Computed values

* ordered Ge$_{1.5}$Si$_{1.5}$N$_{4}$ in P-6: r2SCAN meta-GGA unit-cell parameter a 7.824 angstrom, c 2.991 angstrom, volumetric mass density 4.338 g/cc, average nearest-neighbor distance 1.761 angstrom
* MoNiMn$_{2}$O$_{6}$ in R3: PBE+U unit-cell parameter a 5.296 angstrom, c 13.95 angstrom
* cubic cesium lead fluoride in Pm-3m: DFT (PBE) unit-cell parameter a 4.896 angstrom, volumetric mass density 5.620 g/cc, average nearest-neighbor distance 2.651 angstrom, smallest first-neighbour distance of fluorine 2.448 angstrom, d$_{max}$ from F to its first coordination shell 2.448 angstrom; vs measured: a = 4.803 Å (298 K, neutron powder diffraction), density = 6 g/cm³
* ordered Hf$_{0.75}$Ti$_{0.25}$N in Pm-3m, -1% biaxial strain in the (111) plane: r2SCAN meta-GGA unit-cell parameter a 4.442 angstrom, volumetric mass density 12.11 g/cc, average nearest-neighbor distance 2.221 angstrom, smallest first-neighbour distance of hafnium 2.221 angstrom, d$_{max}$ from Hf to its first coordination shell 2.221 angstrom, lattice strain Δd/d$_{0}$ of the (111) planes 0.844 %